r2SCAN run on Hf3InO in No. 63, ε_biax = -3% in the (001) plane finished: volume per atom = 17 Å^3/atom
r2SCAN run on Ti8Co7Ir in No. 139 finished: volume per atom = 14 Å^3/atom
PET-MAD-S 1.6 (machine-learned potential) run on MgHfN2 in No. 141 finished: volume per atom = 11 Å^3/atom
SevenNet-l3i5 (machine-learned potential) run on Ag2Pd2SbAs in No. 99 finished: volume per atom = 19 Å^3/atom
HSE06 run on CsRbK2Pt2Te4 in No. 5 finished: volume per atom = 35 Å^3/atom
r2SCAN run on GaAl2B2Sb5 in R3m, R3m order with 30% unlike pairs finished: volume per atom = 25 Å^3/atom
r2SCAN run on magnetite (Fe3O4), -1% [110] uniaxial strain finished: volume per atom = 10 Å^3/atom [lab value: unstrained Fe3O4 (Fd-3m): volume = 10.57 Å³/atom (diffraction)]
PBEsol run on CoIrPt4Al8 in No. 12, ε_biax = -2.4% in the (010) plane finished: volume per atom = 14 Å^3/atom